C3H5F5N2O2V2 (P21): calculated and measured properties

Volume. Calculations give 10.22 Å³/atom with r2SCAN+rVV10. Experiment gives 10.64 Å³/atom (93 K, diffraction).